{"formula": "In5GaAs3Sb3", "sg": "Pmm2, #25", "case": "(100) plane strained biaxially by +1.5%, remaining dimensions unchanged", "xc": "r²SCAN", "optical reflectivity at a wavelength of 589 nm [%]": 39.68, "index of refraction n for 589 nm light": 3.890, "index of refraction n for 193 nm light": 0.908, "imaginary refractive index (193 nm)": 2.179}
{"formula": "As3N5", "sg": "C2/c, #15", "case": "20 GPa", "xc": "GGA-PBEsol", "mean atomic volume [Å³/atom]": 11.2}
{"formula": "alpha-tetrathiafulvalene (C6H4S4)", "sg": "P2_1/c, #14", "xc": "r2SCAN+D3(BJ)", "mh* (harmonic average over directions) [m_0]": 2.054}
{"formula": "PbMgSeTe", "sg": "P2/m", "xc": "optPBE-vdW", "calculated Eg [eV]": 0.35}
{"formula": "cadmium orthosilicate", "sg": "Pbam, #55", "xc": "optPBE-vdW", "mean atomic volume [Å³/atom]": 11.3}
{"formula": "yttrium scandium indium nitride (YScInN3)", "sg": "Imm2, #44", "case": "+1.5% [001] uniaxial strain, lateral dimensions fixed", "xc": "GGA-PBEsol", "avg. NN distance rNN [Å]": 2.297, "smallest first-neighbour distance of scandium [Å]": 2.256, "maximum first-shell Sc–neighbour separation r_max [Å]": 2.347}
{"formula": "SrTaO2", "sg": "C2/m", "case": "on the lattice of CaTaO2", "xc": "r2SCAN+rVV10", "density of electronic states g(E) within roughly 0.2 eV on either side of the Fermi level [states/eV per atom]": 0.354}
{"formula": "AuIn2", "sg": "Fm-3m", "case": "+1.5% uniaxial strain along [111], other dimensions held", "xc": "SCAN+rVV10", "density of electronic states g(E) within roughly 0.2 eV on either side of the Fermi level [states/eV per atom]": 0.292, "average vF [10⁵ m/s]": 12.42, "strain energy [meV atom⁻¹]": -1.871, "σ_uniaxial (tensile > 0) [GPa]": 0.419}
{"formula": "thallium niobium oxide (Tl3NbO4)", "sg": "I-42m, #121", "xc": "BEEF-vdW", "wavenumber of the lowest-lying optical phonon at the Brillouin zone centre (negative if imaginary) [cm⁻¹]": -70.44}
{"formula": "barium strontium silicide (BaSrSi4)", "sg": "P2/m, #10", "xc": "SevenNet-0 (machine-learned potential)", "formation enthalpy [eV per atom]": -0.38}
{"formula": "Pd2Pt6Si", "sg": "Immm", "case": "-0.5% uniaxial strain along [010]", "xc": "GGA-PBEsol", "density of electronic states g(E) within roughly 0.2 eV on either side of the Fermi level [states/eV per atom]": 1.015, "strain energy [meV atom⁻¹]": 0.238, "σ_uniaxial (tensile > 0) [GPa]": -1.249}
{"formula": "Cs2SnGeI6", "sg": "R3m, #160", "case": "[11-20] axis strained uniaxially by -1%", "xc": "rev-vdW-DF2", "calculated Eg [eV]": 0.29, "measured": "Cs2SnGeI6 (alloy, R3m): band gap = 1.5 eV (film, optical absorption)"}